{"compound": "CoFePt", "space_group": "P63/mmc", "system": "under an applied pressure of 4.5 GPa", "method": "PBEsol", "net magnetization [μB per atom]": 1.61}
{"compound": "KOTl", "space_group": "C2/m", "system": "-3.6% [010] uniaxial strain, lateral dimensions fixed", "method": "PBEsol", "average nearest-neighbour interatomic distance [Å]": 2.438, "shortest Tl nearest-neighbour distance [Å]": 2.351, "distance from Tl to its farthest first-shell neighbor [Å]": 2.394}
{"compound": "InGa2Sb3As6", "space_group": "P3m1", "method": "r2SCAN", "mass density [g/cm³]": 4.984, "average nearest-neighbour interatomic distance [Å]": 2.586, "length of lattice vector a [Å]": 4.025, "unit cell dimension c [Å]": 25.38, "⟨d_NN⟩ (Sb site, 4-fold coordination) [Å]": 2.942}
{"compound": "AlIr2Sc", "space_group": "Fm-3m", "method": "LDA", "volume per atom [Å^3/atom]": 14.4}
{"compound": "Bi2Li3Sc", "space_group": "P-3m1", "system": "in the Li3YBi2 lattice", "method": "PBEsol", "DOS within ~0.2 eV of E_F [states/eV per atom]": 0.161}
{"compound": "infinite-layer GdNiO2", "method": "PBEsol", "net magnetization [μB per atom]": 1.73}
{"compound": "CuGa4Ru3", "space_group": "R-3m", "method": "r2SCAN", "DOS within ~0.2 eV of E_F [states/eV per atom]": 0.255}
{"compound": "Pd7Al3", "space_group": "C2/m", "system": "-2.4% biaxial strain in the (010) plane", "method": "r2SCAN", "DOS within ~0.2 eV of E_F [states/eV per atom]": 0.291, "elastic strain energy [meV/atom]": 12.03, "average in-plane normal stress (+ tensile, − compressive) [GPa]": -5.787}
{"compound": "Au2PdZn2", "space_group": "R-3m", "method": "HSE06", "theoretical electronic band gap [eV]": 0.00}
{"compound": "rubidium azide", "space_group": "R-3m", "method": "LDA", "formation energy per atom [eV per atom]": -0.36, "observed": "RbN3 (I4/mcm): formation enthalpy = -0.2929 kJ/mol (thermochemical measurement)"}
{"compound": "BiN2U2", "space_group": "I4/mmm", "system": "(001) in-plane biaxial strain of +1.6%", "method": "HSE06", "theoretical electronic band gap [eV]": 0.00}
{"compound": "LaP2Ta", "space_group": "R-3m", "method": "PBEsol", "Debye temperature from elastic constants [K]": 356.8}